DFT results

Compound, Symmetry, Case, expt., Theory, Remark, Result
trigonal Ga2NP, "P3m1, trigonal", -, -, r2SCAN, -, E_f -0.29 eV per atom
monoclinic CdSnO2, "P21/m, monoclinic", 8 GPa, -, mBJ, -, conduction-band effective mass 0.35 m_e
monoclinic Ag9CuIn2Sn4, "Cm, monoclinic", +1% strain applied along the [100] axis, -, PBEsol, -, longest Cu–neighbour distance in the first coordination sphere 3.372 Å; average transverse strain -0.333 %
trigonal MgZnO2, "P3m1, trigonal", -2% strain applied along the [0001] axis, -, PBE, without LO-TO splitting, top zone-centre optical mode 518 1/cm
trigonal VPbSSe3, "P3m1, trigonal", in the VSnSSe3 lattice, -, LDA, -, magnetic moment per atom 0.15 μB per atom
Li2ZnSnS4, I-42m, -, -, MACE-MPA-0 (machine-learned potential), -, frequency of the lowest Γ-point optical mode (negative values denote imaginary frequencies) 92.66 1/cm
rocksalt InN, -, -, "InN (F-43m): highest zone-centre phonon 457 cm⁻¹ (film, Raman scattering)", PBE, without LO-TO splitting, top zone-centre optical mode 251 1/cm
CuTlO2, R-3m, -, -, PET-MAD-S 1.6 (machine-learned potential), -, mean atomic volume 15.3 A^3/atom
tetragonal Sr2PbZr3O9, "P4/mmm, tetragonal", 4 GPa, -, PET-OMat-S (machine-learned potential), -, mean atomic volume 14.2 A^3/atom
tetragonal InPd6Au, "P4/mmm, tetragonal", -, -, SevenNet-0 (machine-learned potential), -, frequency of the lowest Γ-point optical mode (negative values denote imaginary frequencies) 70.60 1/cm
trigonal InGa3Al2As6, "P3m1, trigonal", -, -, GFN1-xTB (tight binding), -, mean atomic volume 23.5 A^3/atom
cubic In2O, "Pn-3m, cubic", -, -, PBE, -, DOS near EF (about ±0.2 eV) 0.473 states/eV per atom; elastic stiffness constant C11 53.66 GPa; elastic stiffness constant C12 35.11 GPa; elastic stiffness constant C44 -11.27 GPa
PbSi5Ge4C2, Cm, -, -, LDA, -, DOS near EF (about ±0.4 eV) 0.114 states/eV per atom
MoWSe4, -, isolated sheet, -, LDA, -, mean NN distance 2.503 Å; distance between the outermost atomic planes 3.325 Å; a 3.245 Å; b 5.621 Å; average distance from the Se site to its 3 nearest neighbors 2.505 Å
monoclinic Hg2SSe, "Cm, monoclinic", under biaxial strain of +1.6% in the (010) plane, -, PBEsol, -, mean atomic volume 27.5 A^3/atom
tetragonal Ca2BiTaO6, "I4/m, tetragonal", -, -, r2SCAN, -, directionally averaged hole effective mass (harmonic mean) 0.491 m_e
trigonal Ge2SbScS5, "P3m1, trigonal", -, -, rev-vdW-DF2, -, mean atomic volume 21.4 A^3/atom
trigonal InGaPSb, "P3m1, trigonal", under biaxial strain of -1.2% in the (0001) plane, -, PBE, -, strain-induced change in total energy 3.209 meV/atom; average in-plane stress (tensile positive) -1.507 GPa
trigonal Ga4TeSe3, "P3m1, trigonal", +1.2% strain applied along the [11-20] axis, -, vdW-DF-cx, -, calculated lowest direct band-gap energy E_dir 0.382 eV
In3Sb, Fm-3m, -, -, PBEsol, -, mean atomic volume 26.1 A^3/atom
orthorhombic LiHS, "Ama2, orthorhombic", sheared by +2.25% between the [001] and [010] axes, -, GW (G₀W₀@PBE), -, calculated lowest direct band-gap energy E_dir 5.774 eV
orthorhombic VOSe, "Cmmm, orthorhombic", -3.6% strain applied along the [100] axis, -, PBEsol, -, a 6.181 Å; b 8.914 Å; lattice parameter c 2.984 Å; crystal density 5.895 g/cm3; mean NN distance 2.073 Å; shortest bond length from Se to its first coordination sphere 2.441 Å
hexagonal Ag2Ga, "P-62m, hexagonal", 1.5 GPa, -, PBE+D3(BJ), -, calculated band gap Eg 0.00 eV
monoclinic Al4N3F3, "C2, monoclinic", under biaxial strain of -1% in the (001) plane, -, PBE, -, longest Al–neighbour distance in the first coordination sphere 2.106 Å; perpendicular strain ε⊥ along the (001) normal 0.570 %
hexagonal Pb3Ag3AsP2, "P-6, hexagonal", in the Ca3Ag3AsP2 lattice, -, PBEsol, -, mean NN distance 2.739 Å; average distance from the Pb site to its 15 nearest neighbors 3.254 Å
tetragonal Sr2MnCoO6, "P4/mmm, tetragonal", under biaxial strain of -0.5% in the (110) plane, -, PBE, -, a 3.804 Å; lattice parameter c 7.750 Å; crystal density 5.703 g/cm3; mean NN distance 2.059 Å; shortest bond length from O to its first coordination sphere 1.902 Å; longest O–neighbour distance in the first coordination sphere 1.963 Å
orthorhombic ScPb2NbO6, "Pmm2, orthorhombic", +1.6% strain applied along the [010] axis, -, r2SCAN, -, a 4.011 Å; b 8.217 Å; lattice parameter c 4.245 Å; crystal density 7.694 g/cm3; mean NN distance 2.045 Å; longest Nb–neighbour distance in the first coordination sphere 2.029 Å
monoclinic LiCdN, "P21/c, monoclinic", -, -, PBE+D3(BJ), doubtful: it includes the strain energy of another functional's geometry, E_f 0.01 eV per atom
Ir2PtCuAl8, C222, +2.4% uniaxial strain along [001], -, PBEsol, "doubtful: the average over energy may be far from the value at the Fermi level itself, and can even change the other way", DOS near EF (about ±0.4 eV) 0.426 states/eV per atom
orthorhombic TaNb5N6, "Pmm2, orthorhombic", -, -, PBE, -, a 2.953 Å; b 8.643 Å; lattice parameter c 5.116 Å; crystal density 9.276 g/cm3; mean NN distance 2.228 Å; shortest bond length from Ta to its first coordination sphere 2.223 Å
monoclinic TaMo2CuAl7, "Cm, monoclinic", -, -, PBEsol, -, a 9.324 Å; b 3.700 Å; lattice parameter c 9.721 Å; crystal density 6.339 g/cm3; mean NN distance 2.619 Å; interaxial angle β in the conventional cell 102.3 °
hexagonal SiGe, "P63mc, hexagonal", "-4.5% equibiaxial strain in (0001), other strain components zero", "Si0.5Ge0.5 (diamond-type random alloy, Fd-3m): highest zone-centre phonon 490 cm⁻¹ (film, 300 K, Raman scattering)", PET-OMat-S (machine-learned potential), without LO-TO splitting, top zone-centre optical mode 525 1/cm